tetragonal Co2B (No. 140)
functional: HSE06+D3
a-axis lattice constant: 5.066 Å
unit-cell parameter c: 4.064 Å
expt.: a = 5.01, c = 4.21 Å (CuAl2 type (C16))

alpha-Dy2S3
functional: r2SCAN+D3
remark: 4f levels left out
computed band gap: 1.00 eV
expt.: band gap = 1.77 eV (orthorhombic)

hcp Zn (No. 194)
functional: DFT (PBE)
vL: 4.04 km s⁻¹
transverse speed of sound: 2.30 km s⁻¹
TD: 298 K
expt.: longitudinal speed of sound = 4170 m/s, or 4.17 km/s (298 K, rolled), transverse speed of sound = 2.44 km/s (298 K), Debye temperature = 327 K (hcp, approximate)

D023 ZrAl3 (I4/mmm)
functional: BLYP
a-axis lattice constant: 4.058 Å
unit-cell parameter c: 17.586 Å
expt.: a = 3.999, c = 17.283 Å (diffraction)

hexagonal Laves phase ScOs2
functional: DFT (PBE)
ΔEf: -0.38 eV/atom

cubic Tl2Cd2(SO4)3 (No. 198)
functional: HSE06+D3
remark: D3 may have made this false
ΔEf: -1.46 eV/atom

cubic KTaO3
functional: PBE+D3
orientation-averaged shear modulus G: 127 GPa
orientation-averaged Young's modulus: 312 GPa
effective isotropic Poisson ratio: 0.233
stiffness matrix element C11: 436 GPa
stiffness matrix element C12: 74.6 GPa
stiffness matrix element C13: 74.6 GPa
expt.: shear modulus = 124 GPa, Young's modulus = 316 GPa, Poisson's ratio = 0.27, C11 = 393.6 GPa, C12 = 103 GPa (cubic, single crystal, 298 K)

Heusler Co2FeGa
functional: HSE06 hybrid DFT
ΔEf: -0.25 eV/atom
expt.: formation enthalpy = -103.2 kJ/mol (powder, 298 K, high-temperature direct synthesis calorimetry)

beta-FeSO4
functional: PBE+U
computed band gap: 3.56 eV

CsCl-type YAg
functional: DFT (PBE)
ΔEf: -0.35 eV/atom
expt.: formation enthalpy = -53.6 kJ/mol, or -0.278 eV/atom

Y5Si3 (P63/mcm)
functional: r2SCAN meta-GGA
unit-cell parameter c: 6.400 Å
expt.: a = 8.4, c = 6.3 Å (D8_8)

hexagonal Bi3(TeO6)(BO3) (No. 173)
functional: r2SCAN+rVV10
energy required to separate the solid into free neutral atoms: 4.62 eV/atom